According to PET-OMAD-S (machine-learned potential), Ca₂SnS₃ (space group Immm) has a volume per atom of 23 Å^3/atom.

According to optB86b-vdW, Ta₂WMo (space group Fm3̄m) has a volume per atom of 17 Å^3/atom.

At the DFT-HSE06 level, K₂AgSbO₄ (space group I4̄) ((001) biaxial strain, ε = -2%) shows a volume per atom of 19 Å^3/atom.

According to mBEEF, Pd₃In (space group Pm3̄m) (uniaxial strain ε = -1% along [001]) has a volume per atom of 16 Å^3/atom.

At the PBEsol+D3 level, wurtzite CdS (space group P6₃mc) ((0001) biaxial strain, ε = +4.5%) shows a volume per atom of 25 Å^3/atom. When unstrained CdS (P63mc) is measured, the volume is 25.12 Å³/atom (diffraction).

At the DFT-PBEsol level, Ba₂AsP₇ (space group P1) shows a volume per atom of 25 Å^3/atom.

According to DFT-r2SCAN, Cs₂GeF₆ (space group Fm3̄m) has a volume per atom of 20 Å^3/atom. In the lab, it shows a volume of 20.18 Å³/atom (diffraction).

At the DFT (LDA) level, Al2STeSe (space group Cc) shows a volume per atom of 25 Å^3/atom.

At the DFT (LDA) level, TaNbWMo (space group P4mm) shows a volume per atom of 16 Å^3/atom.

At the DFT-HSE06 level, ZnSiAs₂ (space group R3m) ((112̄0) biaxial strain, ε = +1%) shows a volume per atom of 22 Å^3/atom.

According to MS2, NaCl-type GaTe has a volume per atom of 24 Å^3/atom. In experiments on GaTe (C2/m), the volume is 29.94 Å³/atom (diffraction).

According to PET-OMAD-S (machine-learned potential), Cd₂Br₃Cl₃ (space group C2) (at 1 GPa) has a volume per atom of 28 Å^3/atom.